Computed values

Formula; Space group; Method; Result; expt.
CrBr3; R-3, rhombohedral; optB88-vdW; "lattice parameter a 6.362 Å; c 18.302 Å"; a = 6.308 Å (BiI3 type)
BaCrO4; Pnma, orthorhombic; vdW-DF3-opt2; "lattice parameter a 9.075 Å; b-axis length 5.499 Å; c 7.300 Å"; a = 9.103, b = 5.526, c = 7.337 Å (diffraction, on the paper's own axes)
D024 HfPd3; P63/mmc; revTPSS; "lattice parameter a 5.587 Å; c 9.159 Å"; a = 5.595, c = 9.192 Å (diffraction)
Bi7O5F11; C2, monoclinic; BLYP; "lattice parameter a 13.755 Å; b-axis length 5.800 Å; c 9.456 Å; unit-cell angle β 96.30 deg"; a = 13.524, b = 5.529, c = 9.189 Å (293 K, powder X-ray diffraction, on the paper's own axes)